First-principles data

Calculations on Pt2Cu4Al9 [P-3m1, no. 164] (on the lattice of Ni2Cu4Al9) with MS-PBEl yield a N(E) within ~0.4 eV of EF of 0.232 states/eV per atom.
Calculations on Y4Au3Sb [I4/mmm, no. 139] with r2SCAN yield a N(E) within ~0.2 eV of EF of 0.666 states/eV per atom, an elastic stiffness coefficient c11 of 114.9 GPa, an elastic stiffness coefficient c12 of 67.37 GPa, an elastic stiffness coefficient c13 of 66.60 GPa, an elastic stiffness coefficient c33 of 124.7 GPa and an elastic stiffness coefficient c44 of -69.10 GPa.
Calculations on InB3N4 [Amm2, no. 38] (+1.5% biaxial strain in the (010) plane) with mTASK yield a hole effective mass mh* harmonically averaged over directions of 0.689 m_e.
With GAM, we obtain for Ca8Co [Fm-3m] (+0.75% uniaxial strain along [110]) (remark: doubtful) a N(E) within ~0.2 eV of EF of 0.928 states/eV per atom.
With PBEsol, we obtain for Co4Ni [Immm] (+2% biaxial strain in the (100) plane) a N(E) within ~0.2 eV of EF of 1.126 states/eV per atom, a spin polarization P close to the Fermi level of -73.23 %, a maximum site-projected spin moment of 1.658 Bohr magnetons and a mean in-plane stress σ∥ (positive = tensile) of 8.671 GPa.
With r2SCAN, we obtain for Sn3SeTe2 [P-3m1, no. 164] (P-3m1 order with 17% unlike pairs) an energy per atom referenced to the P-3m1-ordered phase with 33% unlike pairs of 0.559 meV/atom.
Calculations on OsAsSe [P21/c, no. 14] with HSE06 yield a calculated Eg^dir of 2.021 eV and a hole effective mass mh* harmonically averaged over directions of 1.112 m_e.
With HSE06, we obtain for CdPt5Pd2 [I4/mmm, no. 139] (+1.8% shear strain between [001] and [100]) a N(E) within ~0.2 eV of EF of 0.659 states/eV per atom and a tangential stress of 1.188 GPa.
Calculations on orthoenstatite-type MgGeO3 with HSE06 (remark: without LO-TO splitting) yield a top zone-centre optical mode of 929 cm⁻¹. As measured, MgGeO3 (Pbca) has a highest zone-centre phonon of 903 cm⁻¹ (powder, micro-Raman spectroscopy).
With PBEsol, we obtain for Ta6NiAs2 [P-62m, no. 189] a mass density of 14.80 g/cc, a mean nearest-neighbor separation of 2.590 angstrom, a lattice constant a of 6.949 angstrom, a unit-cell parameter c of 3.473 angstrom and a mean distance between the Ta site and its first-shell neighbors of 2.867 angstrom.
Calculations on NaCdF3 [Pm-3m, no. 221] with DD-r2SCANH yield a calculated energy band gap of 7.67 eV.
Calculations on Zn3N2 [P-3m1, no. 164] with LDA yield a N(E) within ~0.2 eV of EF of 0.030 states/eV per atom.
Calculations on BaAl2ZrO6 [P4/mmm, no. 123] (at 5 GPa) with r2SCAN yield a lattice constant a of 3.717 angstrom, a unit-cell parameter c of 7.401 angstrom, a mass density of 6.147 g/cc, a mean nearest-neighbor separation of 1.985 angstrom, a shortest Zr nearest-neighbour distance of 2.439 angstrom and a maximum first-shell Zr–neighbour separation r_max of 2.628 angstrom.
Calculations on C8H10N2O3 [Cc, no. 9] (at 2 GPa) with r2SCAN+D3(BJ) yield a lattice constant a of 13.43 angstrom, a cell length b of 8.071 angstrom, a unit-cell parameter c of 7.665 angstrom, a mass density of 1.608 g/cc, a mean nearest-neighbor separation of 1.134 angstrom and a shortest N nearest-neighbour distance of 1.028 angstrom. When C8H10N2O3 (Cc) is measured, a = 14.15, b = 9.285, c = 8.108 Å (single crystal, 223 K, single-crystal X-ray diffraction, on the paper's own axes).
With PET-OMat-S (machine-learned potential), we obtain for SrAg2Sn2 [Pmmn, no. 59] a V/N of 26.3 Å³/atom. Measurements on SrAg2Sn2 (I4/mmm) find a volume of 25.58 Å³/atom (diffraction).
With r2SCAN+rVV10, we obtain for RuP4 [C2221] (on the lattice of FeP4) a hole effective mass mh* harmonically averaged over directions of 0.315 m_e.
Calculations on RbZnAuTe2 [Cmme, no. 67] (-2.4% biaxial strain in the (010) plane) with HSE06 yield a lattice constant a of 6.438 angstrom, a cell length b of 14.86 angstrom, a unit-cell parameter c of 6.994 angstrom, a mass density of 5.987 g/cc, a mean nearest-neighbor separation of 2.866 angstrom and a shortest Au nearest-neighbour distance of 2.587 angstrom.
Calculations on Mo3Ru3Ga2 [R3m] (+1% biaxial strain in the (0001) plane) with r2SCAN yield a strain perpendicular to the (0001) plane of -0.860 %.
Calculations on Zr2AgNiCu2In2 [P-4m2, no. 115] with r2SCAN+rVV10 yield a formation energy of -0.30 eV per atom.
Calculations on Pb2BiNbO6 [R3, no. 146] with HSE06 yield a calculated Eg^dir of 3.552 eV and a hole effective mass mh* harmonically averaged over directions of 0.637 m_e.
With PBEsol, we obtain for GaAlN2 [P3m1] (P3m1 order with 38% unlike pairs) a V/N of 10.9 Å³/atom.
With WC, we obtain for Ti2Ni7 [Fmmm, no. 69] a calculated energy band gap of 0.00 eV.
Calculations on Bi2CN2O2 [P63/mmc] with HSE06 (remark: doubtful) yield an electron band mass of 0.73 m_e.
Calculations on Cu8In2SnPbSb4 [Cmmm, no. 65] (on the lattice of Au8In2SnPbSb4) with HSE06 yield a calculated energy band gap of 0.00 eV.
With GFN1-xTB (tight binding), we obtain for bcc W (-0.75% uniaxial strain along [111]) a V/N of 17.0 Å³/atom. Experiment gives unstrained W (Im-3m) a volume of 15.85 Å³/atom (298 K, diffraction).
Calculations on Sr2ZnF6 [I4/mmm] with HSE06 yield a V/N of 14.0 Å³/atom.
With PET-OMAD-S (machine-learned potential), we obtain for Sc3TaSn2 [P-3m1] a V/N of 20.4 Å³/atom.
With N12, we obtain for ScCo2Al5 [I4/mmm, no. 139] a calculated energy band gap of 0.00 eV.
Calculations on ordered ZnS0.5Se0.5 [P-4m2, no. 115] with PBEsol (remark: without LO-TO splitting) yield a top zone-centre optical mode of 286 cm⁻¹.
Calculations on SrPdSi2 [Cmcm, no. 63] with rev-vdW-DF2 (remark: doubtful: it includes the strain energy of another functional's geometry) yield a formation energy of -0.62 eV per atom.
With PBE0, we obtain for SrCl2 [Pnnm, no. 58] a calculated energy band gap of 7.43 eV. Experiment gives SrCl2 (Fm-3m) a band gap of 7.5 eV (Cl K and L2).
Calculations on IrBr2I2 [Cmmm, no. 65] with LDA yield a N(E) within ~0.2 eV of EF of 0.953 states/eV per atom.